First-principles data

cubic In$_{4}$HgZnS$_{8}$ (F$\bar{4}$3m, #216)
functional: DFT (PBE)
polycrystalline longitudinal sound velocity: 4.374 km/s
aggregate shear-wave velocity V$_{S}$: 2.165 km/s
elastic Debye temperature θ$_{D}$: 253.9 K

triclinic Al$_{2}$Ga$_{4}$As$_{5}$P (P1, #1)
functional: MACE-MPA-0 (machine-learned potential)
polycrystalline longitudinal sound velocity: 5.272 km/s
aggregate shear-wave velocity V$_{S}$: 2.825 km/s
elastic Debye temperature θ$_{D}$: 329.4 K

rhombohedral SiGe$_{5}$N$_{8}$ (R$\bar{3}$m, #166)
functional: MACE-MPA-0 (machine-learned potential)
polycrystalline longitudinal sound velocity: 8.342 km/s
aggregate shear-wave velocity V$_{S}$: 5.154 km/s
elastic Debye temperature θ$_{D}$: 788.4 K

In8AsPSb6 (Imm2)
functional: SevenNet-l3i5 (machine-learned potential)
polycrystalline longitudinal sound velocity: 3.388 km/s
aggregate shear-wave velocity V$_{S}$: 1.673 km/s
elastic Debye temperature θ$_{D}$: 171.9 K

Al2InGa2Sb5 (C2)
functional: SevenNet-l3i5 (machine-learned potential)
polycrystalline longitudinal sound velocity: 3.474 km/s
aggregate shear-wave velocity V$_{S}$: 1.853 km/s
elastic Debye temperature θ$_{D}$: 195.8 K

rock-salt NaF (Fm-3m)
functional: DFT (PBE)
polycrystalline longitudinal sound velocity: 5.610 km/s
aggregate shear-wave velocity V$_{S}$: 3.302 km/s
elastic Debye temperature θ$_{D}$: 464.1 K
lab value: longitudinal speed of sound = 5.66 km/s (rock salt, polycrystal), transverse speed of sound = 3.33 km/s (cubic, single crystal, 298 K), Debye temperature = 492 K (from elastic constants at 4.2 K)

monoclinic Al$_{3}$In$_{3}$P$_{3}$SbAs$_{2}$ (Pm, #6)
functional: r2SCAN meta-GGA
polycrystalline longitudinal sound velocity: 5.167 km/s
aggregate shear-wave velocity V$_{S}$: 2.901 km/s
elastic Debye temperature θ$_{D}$: 328.2 K

rhombohedral ZrHf$_{3}$La$_{4}$O$_{14}$ (R$\bar{3}$m, #166)
functional: DFT (PBE)
polycrystalline longitudinal sound velocity: 6.122 km/s
aggregate shear-wave velocity V$_{S}$: 3.431 km/s
elastic Debye temperature θ$_{D}$: 466.6 K

SnSi3GeC5 (C2221)
functional: GFN1-xTB (tight binding)
polycrystalline longitudinal sound velocity: 8.546 km/s
aggregate shear-wave velocity V$_{S}$: 4.956 km/s
elastic Debye temperature θ$_{D}$: 718.3 K

Pt
functional: CHGNet 0.3.0 (machine-learned potential)
polycrystalline longitudinal sound velocity: 3.639 km/s
aggregate shear-wave velocity V$_{S}$: 1.151 km/s
elastic Debye temperature θ$_{D}$: 155.8 K
lab value: longitudinal speed of sound = 3.96 km/s (polycrystal, 293 K), transverse speed of sound = 1730 m/s (293 K), Debye temperature = 229 K

La3ThZn2 (Fmm2)
functional: DFT (PBEsol)
polycrystalline longitudinal sound velocity: 3.092 km/s
aggregate shear-wave velocity V$_{S}$: 1.568 km/s
elastic Debye temperature θ$_{D}$: 175.4 K

Al4PSbAs2 (I-4)
functional: MACE-MPA-0 (machine-learned potential)
polycrystalline longitudinal sound velocity: 5.903 km/s
aggregate shear-wave velocity V$_{S}$: 3.147 km/s
elastic Debye temperature θ$_{D}$: 363.1 K

monoclinic Al$_{2}$In$_{3}$AsP$_{4}$ (Cm, #8)
functional: SevenNet-0 (machine-learned potential)
polycrystalline longitudinal sound velocity: 5.041 km/s
aggregate shear-wave velocity V$_{S}$: 2.682 km/s
elastic Debye temperature θ$_{D}$: 307.3 K

cubic diamond (C)
functional: DFT-LDA
polycrystalline longitudinal sound velocity: 18.20 km/s
aggregate shear-wave velocity V$_{S}$: 12.34 km/s
elastic Debye temperature θ$_{D}$: 2268 K
lab value: longitudinal speed of sound = 18000 m/s (diamond, average value), transverse speed of sound = 12.304 km/s (cubic, 0 K), Debye temperature = 1860 K (diamond, approximate)

zincblende GeC
functional: r2SCAN meta-GGA
polycrystalline longitudinal sound velocity: 8.369 km/s
aggregate shear-wave velocity V$_{S}$: 5.230 km/s
elastic Debye temperature θ$_{D}$: 747.6 K

luzonite-type Ga$_{3}$InP$_{4}$
functional: MACE-MPA-0 (machine-learned potential)
polycrystalline longitudinal sound velocity: 5.627 km/s
aggregate shear-wave velocity V$_{S}$: 3.113 km/s
elastic Debye temperature θ$_{D}$: 366.5 K

monoclinic SnSiGeN$_{4}$ (Pm, #6)
functional: DFT (PBEsol)
polycrystalline longitudinal sound velocity: 6.678 km/s
aggregate shear-wave velocity V$_{S}$: 3.527 km/s
elastic Debye temperature θ$_{D}$: 500.6 K

triclinic In$_{10}$Sb$_{3}$PAs$_{6}$ (P1, #1)
functional: PET-MAD-S 1.6 (machine-learned potential)
polycrystalline longitudinal sound velocity: 3.888 km/s
aggregate shear-wave velocity V$_{S}$: 2.067 km/s
elastic Debye temperature θ$_{D}$: 221.5 K

tetragonal Al$_{2}$Ga$_{5}$InP$_{8}$ (I$\bar{4}$, #82)
functional: SevenNet-l3i5 (machine-learned potential)
polycrystalline longitudinal sound velocity: 5.787 km/s
aggregate shear-wave velocity V$_{S}$: 3.235 km/s
elastic Debye temperature θ$_{D}$: 385.8 K

monoclinic Al$_{5}$In$_{2}$AsSbP$_{5}$ (Cm, #8)
functional: PET-MAD-S 1.6 (machine-learned potential)
polycrystalline longitudinal sound velocity: 5.692 km/s
aggregate shear-wave velocity V$_{S}$: 3.206 km/s
elastic Debye temperature θ$_{D}$: 371.4 K

Al4AsP3 (P-43m)
functional: PET-OMAD-S (machine-learned potential)
polycrystalline longitudinal sound velocity: 6.978 km/s
aggregate shear-wave velocity V$_{S}$: 3.858 km/s
elastic Debye temperature θ$_{D}$: 463.6 K

monoclinic SrBaC$_{4}$N$_{4}$S$_{4}$ (C2, #5)
functional: DFT (PBEsol)
polycrystalline longitudinal sound velocity: 3.642 km/s
aggregate shear-wave velocity V$_{S}$: 1.990 km/s
elastic Debye temperature θ$_{D}$: 244.1 K

rhombohedral In$_{3}$AlAsSb$_{3}$ (R3m, #160)
functional: DFT (PBEsol)
polycrystalline longitudinal sound velocity: 3.783 km/s
aggregate shear-wave velocity V$_{S}$: 2.044 km/s
elastic Debye temperature θ$_{D}$: 215.2 K

cubic Cu$_{4}$Br$_{3}$Cl (P$\bar{4}$3m, #215)
functional: GFN1-xTB (tight binding)
polycrystalline longitudinal sound velocity: 3.834 km/s
aggregate shear-wave velocity V$_{S}$: 1.585 km/s
elastic Debye temperature θ$_{D}$: 186.4 K

B3 AlP
functional: DFT-LDA
polycrystalline longitudinal sound velocity: 7.990 km/s
aggregate shear-wave velocity V$_{S}$: 4.440 km/s
elastic Debye temperature θ$_{D}$: 540.9 K
lab value: Debye temperature = 687 K (300 K)

rhombohedral ZnMgSi$_{2}$O$_{6}$ (R3, #146)
functional: DFT (PBE)
polycrystalline longitudinal sound velocity: 8.688 km/s
aggregate shear-wave velocity V$_{S}$: 4.820 km/s
elastic Debye temperature θ$_{D}$: 766.6 K

CsCl-type CoAl
functional: r2SCAN meta-GGA
polycrystalline longitudinal sound velocity: 7.787 km/s
aggregate shear-wave velocity V$_{S}$: 4.687 km/s
elastic Debye temperature θ$_{D}$: 688.6 K
lab value: Debye temperature = 630 K (calorimetric, adiabatic low-temperature calorimetry)

zincblende ZnO
functional: MACE-MPA-0 (machine-learned potential)
polycrystalline longitudinal sound velocity: 5.827 km/s
aggregate shear-wave velocity V$_{S}$: 2.759 km/s
elastic Debye temperature θ$_{D}$: 399.0 K
lab value: ZnO (P63mc): longitudinal speed of sound = 5.96 km/s (Voigt-Reuss-Hill average of measured elastic constants); ZnO (wurtzite, P63mc): Debye temperature = 416 K (calorimetric, low-temperature limit); ZnO (zincite, P63mc): transverse speed of sound = 2.803 km/s (polycrystal, 298 K, 99% dense, ultrasonic interferometry)

zinc-blende GaAs (F-43m)
functional: DFT (PBEsol)
polycrystalline longitudinal sound velocity: 4.785 km/s
aggregate shear-wave velocity V$_{S}$: 2.759 km/s
elastic Debye temperature θ$_{D}$: 320.0 K
lab value: longitudinal speed of sound = 5.24 km/s, transverse speed of sound = 3.35 km/s (single crystal, 300 K, piezoelectrically active shear mode), Debye temperature = 355 K (zincblende)

GaB5Sb2As4 (Cm)
functional: MACE-MPA-0 (machine-learned potential)
polycrystalline longitudinal sound velocity: 5.580 km/s
aggregate shear-wave velocity V$_{S}$: 2.911 km/s
elastic Debye temperature θ$_{D}$: 378.6 K

Pd
functional: EAM (force field)
polycrystalline longitudinal sound velocity: 4.659 km/s
aggregate shear-wave velocity V$_{S}$: 2.028 km/s
elastic Debye temperature θ$_{D}$: 278.2 K
lab value: longitudinal speed of sound = 4540 m/s (fcc, 293 K), transverse speed of sound = 1900 m/s (fcc), Debye temperature = 274 K (fcc)

Ga4AlAs5 (R3m)
functional: DFT (PBE)
polycrystalline longitudinal sound velocity: 4.937 km/s
aggregate shear-wave velocity V$_{S}$: 2.915 km/s
elastic Debye temperature θ$_{D}$: 334.7 K